| compound | symmetry | case | method | result | experiment |
|---|---|---|---|---|---|
| MgAl₂S₄ | R3̄m, No. 166 | - | rev-vdW-DF2 | volume 20.6 Å³/atom | MgAl2S4 (Pnma): volume 19.10 Å³/atom (diffraction) |
| Cs₂NaNF₆ | Fm3̄m, No. 225 | 9 GPa | rev-vdW-DF2 | mean electron mass 1.49 m_e | - |